TiMoGe2Si2 [F222, no. 22] by PET-OMAD-S (machine-learned potential) => Voigt–Reuss–Hill shear modulus 105.3 GPa, Young's modulus (Voigt–Reuss–Hill average) 257.3 GPa, Voigt-Reuss-Hill Poisson ratio ν_VRH 0.222, polycrystalline longitudinal sound velocity 6.636 km/s, polycrystalline shear wave velocity 3.967 km/s, θ_D from elastic constants 538.7 K
PdIr2Si2 [C2/m, no. 12] by SevenNet-l3i5 (machine-learned potential) => Voigt–Reuss–Hill shear modulus 30.98 GPa, Young's modulus (Voigt–Reuss–Hill average) 86.86 GPa, Voigt-Reuss-Hill Poisson ratio ν_VRH 0.402, polycrystalline longitudinal sound velocity 3.958 km/s, polycrystalline shear wave velocity 1.605 km/s, θ_D from elastic constants 218.9 K
Ga4Al3In3P4Sb6 [Cm] by PET-OMat-S (machine-learned potential) => Voigt–Reuss–Hill shear modulus 27.03 GPa, Young's modulus (Voigt–Reuss–Hill average) 68.87 GPa, highest phonon frequency at q = 0 for the cell used in the calculation 348.9 cm⁻¹, mixing enthalpy with respect to R3m Ga2Al3P2Sb3 and R3m Ga2In3P2Sb3 -0.066 meV/atom, Voigt-Reuss-Hill Poisson ratio ν_VRH 0.274, estimated Vickers hardness (empirical correlation) 4.082 GPa
Sn2PbGe2STe4 [P1, no. 1] by PET-MAD-S 1.6 (machine-learned potential) => Voigt–Reuss–Hill shear modulus 15.17 GPa, Young's modulus (Voigt–Reuss–Hill average) 37.39 GPa, highest phonon frequency at q = 0 for the cell used in the calculation 267.2 cm⁻¹, mixing enthalpy with respect to Cm Sn2Ge3STe4 and Cm Sn2Pb3STe4 0.287 meV/atom, Voigt-Reuss-Hill Poisson ratio ν_VRH 0.232, polycrystalline longitudinal sound velocity 2.683 km/s
NiCu2AgAl [Pm, no. 6] by EAM (force field) => Voigt–Reuss–Hill shear modulus 30.69 GPa, Young's modulus (Voigt–Reuss–Hill average) 84.47 GPa, highest phonon frequency at q = 0 for the cell used in the calculation 336.3 cm⁻¹, mixing enthalpy with respect to R3m NiCu3Al and R3m NiAg3Al 28.64 meV/atom, Voigt-Reuss-Hill Poisson ratio ν_VRH 0.376, polycrystalline longitudinal sound velocity 4.506 km/s
TaWC [P-3m1, no. 164] by PET-OMat-S (machine-learned potential) => Voigt–Reuss–Hill shear modulus 128.1 GPa, Young's modulus (Voigt–Reuss–Hill average) 331.2 GPa, C11 448.8 GPa, C12 146.3 GPa, C13 182.0 GPa, C33 478.9 GPa
WIr2Ga [P4/mmm, no. 123] by PET-OMAD-S (machine-learned potential) => Voigt–Reuss–Hill shear modulus 130.7 GPa, Young's modulus (Voigt–Reuss–Hill average) 336.9 GPa, C11 502.5 GPa, C12 137.9 GPa, C13 187.8 GPa, C33 374.2 GPa
Li [Im-3m] by PET-OMat-S (machine-learned potential) => Voigt–Reuss–Hill shear modulus 3.77 GPa, Young's modulus (Voigt–Reuss–Hill average) 10.32 GPa, C11 13.96 GPa, C12 12.72 GPa, C44 9.79 GPa, Voigt-Reuss-Hill Poisson ratio ν_VRH 0.369; vs expt.: shear modulus = 4.2 GPa (β (bcc, A2)), Young's modulus = 11.7 GPa (bcc), C11 = 13.5 GPa (bcc, 298 K), C12 = 11.4 GPa (300 K), C44 = 9.6 GPa (single crystal), Poisson's ratio = 0.36 (bcc, 298 K)